Computed values

DFT (PBE) predicts that Ca2Co5C4 (Fmmm) has a volume of 10.8 Å³/atom.

DFT-LDA gives GaAlAsSb (P3m1) a volume of 25.2 Å³/atom.

PET-MAD-S 1.6 (machine-learned potential) predicts that HfTaAlC (P-3m1) has an elastic constant C44 of 138.3 GPa.

revPBE gives MgSiNSb (P3m1) (+1% uniaxial strain along [0001]) a lowest optical phonon at the zone centre (negative if imaginary) of 123.1 cm⁻¹.

DFT (PBE) predicts that La2FeAlO6 (P4/mmm) has a density of states within about 0.2 eV of the Fermi level of 0.274 states/eV per atom and a spin polarisation near the Fermi level of -57.40 %.

DFT (PBEsol) gives α-elemental tin (Fd-3m) a density of states within about 0.2 eV of the Fermi level of 0.062 states/eV per atom, a shear modulus (Hill average) of 22.51 GPa, a Young's modulus (Hill average) of 57.40 GPa, an elastic constant C11 of 63.57 GPa, an elastic constant C12 of 32.08 GPa and an elastic constant C44 of 28.59 GPa. When Sn (Fd-3m) is measured, the C11 is 69 GPa (semiconducting form), the C12 is 33 GPa (inelastic neutron scattering data) and the C44 is 36.2 GPa (gray tin, 300 K). When Sn (I41/amd) is measured, the Young's modulus is 44.3 GPa (298 K, commercially pure). When Sn (tetragonal, I41/amd) is measured, the shear modulus is 18.4 GPa.

DFT (PBE) predicts that the sodium silver bismuth telluride NaAg2BiTe4 (I-42m) (on the lattice of NaAg2SbTe4) has a calculated band gap of 0.00 eV.

PBEsol+D3 gives ordered Ga0.5Al1.5O3 (R32) (remark: doubtful: it includes the strain energy of another functional's geometry) an energy relative to the R3 order of 8.474 meV/atom.

DFT-LDA gives Mo2S3Te (Imm2) a volume of 19.2 Å³/atom.

DFT (PBEsol) gives ordered AlTa0.5Nb0.5O4 (Cm) a hole mass (harmonic mean over directions) of 2.779 m_e.

MACE-MPA-0 (machine-learned potential) gives the zirconium tantalum silicide ZrTa3Si4 (Pmm2) (remark: doubtful: it relaxed to a cell whose proportions differ from the given one's by over 8%; without LO-TO splitting) a highest zone-center phonon frequency of 353 cm-1.

DFT-LDA gives WO2Cl (P4/mmm) (+1.6% biaxial strain in the (001) plane) (remark: doubtful) a lattice constant a of 3.806 Å.